Computed values

At the PET-OMat-S (machine-learned potential) level, MgIn2Ru3Co6C3 in C2/m shows an average volume per atom of 12.0 Å^3/atom.
According to EAM (force field), Ta5Au in Cmmm (remark: doubtful: it relaxed to a cell whose proportions differ from the given one's by over 8%) has an average volume per atom of 18.3 Å^3/atom.
According to r2SCAN meta-GGA, CsCuTiSe3 in P2_1/m has an average volume per atom of 26.1 Å^3/atom.
At the HSE06 hybrid DFT level, La3Ag2NiGaSn2 in Amm2 shows an average volume per atom of 24.1 Å^3/atom.
According to DFT (PBEsol), ordered Hf0.5Ti0.5NbO4 in Imm2 has an average volume per atom of 11.6 Å^3/atom.
At the SevenNet-0 (machine-learned potential) level, Y3Te2Se in I4/mmm shows an average volume per atom of 27.9 Å^3/atom.
At the PET-OMAD-S (machine-learned potential) level, Pd8GaTe2 in P-1 shows an average volume per atom of 16.3 Å^3/atom.
At the r2SCAN meta-GGA level, Zr2HfSiO8 in I-4 shows an average volume per atom of 10.7 Å^3/atom.
At the DFT (PBEsol) level, Sc3AlSe4Te2 in C2 shows an average volume per atom of 25.4 Å^3/atom.
Experimentally, WC (P-6m2) has a volume of 10.38 Å³/atom (diffraction). According to PET-OMat-S (machine-learned potential), hexagonal tungsten carbide has an average volume per atom of 10.6 Å^3/atom.
According to MACE-MPA-0 (machine-learned potential), Fe5O8 in C2/m has an average volume per atom of 11.1 Å^3/atom.
At the r2SCAN+D3(BJ)-ATM level, CaBi2O4 in C2/m shows an average volume per atom of 17.0 Å^3/atom.
At the r2SCAN+D4 level, Ca2MgO3 in Immm shows an average volume per atom of 12.3 Å^3/atom.
At the DFT (PBEsol) level, Ca2Ga6SiGe in Amm2 shows an average volume per atom of 20.2 Å^3/atom.
As measured, TaSe2 (P63/mmc) has a volume of 21.67 Å³/atom (diffraction). At the BEEF-vdW level, TaSe2 in C2/m shows an average volume per atom of 23.5 Å^3/atom.
At the PET-MAD-S 1.6 (machine-learned potential) level, RaNa2SiS4 in I-42m shows an average volume per atom of 25.8 Å^3/atom.